Simulation summary

LDA run on BiSn2Sb3Te8 (Pm) finished: cell volume per atom = 31.5 A^3/atom
PBEsol run on Fe2Co2PtNi (Amm2) finished: cell volume per atom = 11.6 A^3/atom
r2SCAN run on ordered KBr0.5Cl0.5 (P4/mmm) finished: cell volume per atom = 33.7 A^3/atom
rev-vdW-DF2 run on rock-salt GeSe (Fm-3m) finished: cell volume per atom = 22.3 A^3/atom; vs experimental value: GeSe (Pnma): volume = 22.91 Å³/atom (diffraction)
MACE-MPA-0 (machine-learned potential) run on hcp Tc (P63/mmc) finished: cell volume per atom = 14.7 A^3/atom; vs experimental value: volume = 14.30 Å³/atom (diffraction)
PBE run on SnGaCo2 (P4/mmm) finished: cell volume per atom = 13.9 A^3/atom
SevenNet-l3i5 (machine-learned potential) run on YSb (Immm) finished: cell volume per atom = 30.0 A^3/atom; vs experimental value: YSb (Fm-3m): volume = 29.28 Å³/atom (diffraction)
PBEsol run on CoMo3B3 (Cmcm) finished: cell volume per atom = 10.1 A^3/atom
PBE run on CuPt-ordered In0.5Ga0.5Sb finished: cell volume per atom = 33.3 A^3/atom
LAK run on Bi2NbVO8 (I-4m2) finished: cell volume per atom = 15.5 A^3/atom
MACE-MPA-0 (machine-learned potential) run on NiFeMn (I4mm) finished: cell volume per atom = 11.4 A^3/atom
PBE run on GaN finished: cell volume per atom = 12.2 A^3/atom; vs experimental value: volume = 11.52 Å³/atom (diffraction)
PBE run on IrCu (P4/mmm) finished: cell volume per atom = 13.5 A^3/atom
optB88-vdW run on VTaCdO6 (Cm) finished: cell volume per atom = 12.7 A^3/atom
PBE+D3 run on GaP finished: cell volume per atom = 20.8 A^3/atom; vs experimental value: volume = 20.24 Å³/atom (diffraction)
r2SCAN run on Al4AgNiPt2 (Amm2) finished: cell volume per atom = 14.1 A^3/atom
BLYP run on NaCl-type ScS finished: cell volume per atom = 18.8 A^3/atom; vs experimental value: volume = 17.23 Å³/atom (diffraction)
PET-OMat-S (machine-learned potential) run on Ni2RuSi6 (I4/mmm) finished: cell volume per atom = 13.9 A^3/atom
PET-OMat-S (machine-learned potential) run on Heusler SnMnNi2 (Fm-3m) finished: cell volume per atom = 13.8 A^3/atom; vs experimental value: volume = 13.85 Å³/atom (diffraction)
PBE+D3 run on Te (Pm-3m) finished: cell volume per atom = 32.6 A^3/atom; vs experimental value: Te (P3221): volume = 33.77 Å³/atom (diffraction)
SevenNet-0 (machine-learned potential) run on TaGaCaSrO6 (I-4) finished: cell volume per atom = 12.3 A^3/atom
PET-OMAD-S (machine-learned potential) run on δ′-NbN (P63/mmc) finished: cell volume per atom = 10.4 A^3/atom; vs experimental value: volume = 10.55 Å³/atom (diffraction)
PBE+D3(BJ) run on GaAl2B3N3P3 (P31m) finished: cell volume per atom = 11.5 A^3/atom
MS2 run on BaPbTiSnO6 (F-43m) finished: cell volume per atom = 13.1 A^3/atom
PBEsol run on AlAuTe2 (Cm) finished: cell volume per atom = 30.2 A^3/atom
PBEsol run on GaSc5N6 (C2/m) finished: cell volume per atom = 10.9 A^3/atom
SevenNet-0 (machine-learned potential) run on GaAlZnSe4 (I-4) finished: cell volume per atom = 25.0 A^3/atom
PBE run on Hf2SiGeO8 (P-4m2) finished: cell volume per atom = 24.5 A^3/atom
PET-OMat-S (machine-learned potential) run on Ni2PtCoSi4 (Pm) finished: cell volume per atom = 12.9 A^3/atom
rev-vdW-DF2 run on ordered Hf0.75Ti0.25S2 (P-3m1) finished: cell volume per atom = 20.8 A^3/atom
PBE+D3(BJ) run on Sb2S3 (C2/m) finished: cell volume per atom = 23.8 A^3/atom; vs experimental value: Sb2S3 (Pnma): volume = 24.22 Å³/atom (128 K, diffraction)
PBE run on AlAg12SiSb2 (Fmm2) finished: cell volume per atom = 18.7 A^3/atom